## Ge5Si (space group Imm2), +0.5% biaxial strain in the (001) plane
SevenNet-0 (machine-learned potential) results
energy relative to the unstrained structure: 0.294 meV atom⁻¹
avg. in-plane stress (+ = tension): 0.399 GPa

## TiWSi2 (space group Pmm2)
DFT (PBE) results
theoretical band gap: 0.0 eV

## SnGeSb4Te8 (space group R-3m)
rVV10 results
G_VRH: 22.33 GPa
VRH Young's modulus: 55.50 GPa
C11: 74.06 GPa
C12: 18.51 GPa
C13: 24.60 GPa

## SbIn (space group C2/m)
DFT (PBE) results
remark: doubtful
average electron speed at the Fermi level: 10.47 10⁵ m/s

## Y2PtZn (space group P4/mmm), +0.5% biaxial strain in the (001) plane
r2SCAN meta-GGA results
density of electronic states g(E) within roughly 0.2 eV on either side of the Fermi level: 0.535 states/eV per atom
average electron speed at the Fermi level: 5.236 10⁵ m/s
energy relative to the unstrained structure: 0.406 meV atom⁻¹
avg. in-plane stress (+ = tension): 0.771 GPa

## MgH4ZnO4 (space group P2/m), -2.4% biaxial strain in the (100) plane
PBE+D4 results
energy relative to the unstrained structure: 6.007 meV atom⁻¹
avg. in-plane stress (+ = tension): -5.133 GPa

## Hf3ZrMoWN6 (space group R3)
r2SCAN meta-GGA results
mean atomic volume: 11 Å³ per atom

## NiCu (space group Pm-3m)
DFT (PBEsol) results
magnetic moment per atom: 0.1 Bohr magnetons per atom

## TaVSe5 (space group Pm), +2% biaxial strain in the (001) plane, other dimensions held
GLLB-SC results
electron effective mass: 1.91 m₀

## NbV (space group Pm-3m)
DFT (PBE) results
C12: 134.7 GPa
C44: 10.71 GPa
polycrystalline Poisson's ratio ν (Hill average): 0.438
longitudinal sound speed in the polycrystalline material: 5.184 km/s
speed of sound (shear waves, polycrystal): 1.725 km/s
θD^el: 232.4 K
measured: Nb0.5V0.5 (alloy, Im-3m): Debye temperature = 305 K (calorimetric); NbV (alloy, Im-3m): Poisson's ratio = 0.381 (Hill average of constants from in-situ neutron diffraction)

## face-centered cubic ruthenium metal
DFT (PBEsol) results
density of electronic states g(E) within roughly 0.2 eV on either side of the Fermi level: 1.043 states/eV per atom
average electron speed at the Fermi level: 6.971 10⁵ m/s
G_VRH: 197.2 GPa
VRH Young's modulus: 497.5 GPa
C11: 518.5 GPa
C12: 261.8 GPa
measured: Ru (P63/mmc): shear modulus = 176 GPa; Ru (cph, P63/mmc): Young's modulus = 417 GPa

## Ge2Si (space group C2/m), at 8 GPa
Tersoff (force field) results
minimum optical phonon frequency ω_min at the Γ point (imaginary modes negative): 142.8 cm^-1

## Ga2Al2SbPAs2 (space group Fmm2)
TPSS results
theoretical band gap: 0.9 eV

## LiZn2 (space group P6/mmm)
revPBE results
C13: 13.24 GPa
C33: 97.36 GPa
C44: 14.46 GPa
polycrystalline Poisson's ratio ν (Hill average): 0.252
longitudinal sound speed in the polycrystalline material: 4.284 km/s
speed of sound (shear waves, polycrystal): 2.468 km/s

## Ca2ScTaO6 (space group Amm2)
MACE-MPA-0 (machine-learned potential) results
minimum optical phonon frequency ω_min at the Γ point (imaginary modes negative): -69.12 cm^-1

## Ga3Se2S (space group Cm)
HSE06@PBE results
theoretical band gap: 1.8 eV